Calculated properties

GGA-PBEsol run on NaAlSe2S [Cm, No. 8], with the lattice vectors of NaTlSe2S (remark: doubtful: the gap is so narrow that the bands may be crossed or inverted) finished: calculated smallest direct gap = 0.132 eV
GGA-PBEsol run on Sr2GaO4 [I4/mmm] (remark: without LO-TO splitting) finished: highest zone-center phonon frequency = 612 cm⁻¹
r²SCAN run on LaPdGa [P-6m2] finished: lattice constant a = 4.471 Å, lattice constant c = 3.987 Å, density = 7.579 g/cm³, mean distance to the nearest neighbour = 2.808 Å
HSE06 run on Mo3Sn [P4/mmm] finished: density of states within about 0.2 eV of the Fermi level = 0.690 states/eV per atom, mean Fermi velocity = 4.679 10⁵ m/s
optPBE-vdW run on orthorhombic CsPbBr3 finished: volume = 39 Å³ per atom [experiment: volume = 39.83 Å³/atom (diffraction)]
rev-vdW-DF2 run on LiZrSe2 [P-3m1, No. 164] finished: density of states within about 0.4 eV of the Fermi level = 0.404 states/eV per atom
vdW-DF run on V2MnIr2Ru [I4mm] (remark: doubtful: it includes the strain energy of another functional's geometry) finished: formation energy = -0.3 eV per atom
RPA@r²SCAN run on NbRhAl2 [P4/mmm, No. 123] finished: formation energy = -0.7 eV per atom
PET-OMAD-S (machine-learned potential) run on Mg2CuGaSe4 [I-42m, No. 121] finished: volume = 24 Å³ per atom
GGA-PBEsol run on CdN6 [C2, No. 5], uniaxially strained by +2.4% along [100], zero transverse strain finished: calculated band gap = 2.4 eV
r²SCAN run on Ag2CdSiSeTe3 [Cm, No. 8], (100) biaxial strain, ε∥ = -3.6%, ε⊥ = 0 (remark: without LO-TO splitting) finished: highest zone-center phonon frequency = 409 cm⁻¹
SevenNet-l3i5 (machine-learned potential) run on Cs3SO4F [P-43m] finished: bulk modulus = 24 GPa
r²SCAN+D3(BJ) run on Ag2Ga2S3Te [P3m1] finished: volume = 24 Å³ per atom
HSE06 run on Ag2Pd3Zn [P4/mmm, No. 123] (remark: without LO-TO splitting) finished: highest zone-center phonon frequency = 206 cm⁻¹
LAK run on HfPt2Au [P4/mmm, No. 123] finished: density of states within about 0.2 eV of the Fermi level = 0.782 states/eV per atom, mean Fermi velocity = 2.798 10⁵ m/s
r²SCAN run on Nb3Au [Pm-3n, No. 223], +1.5% (111) biaxial strain finished: density of states within about 0.2 eV of the Fermi level = 1.399 states/eV per atom, energy relative to the unstrained cell = 4.655 meV/atom, mean in-plane stress, positive in tension = 2.946 GPa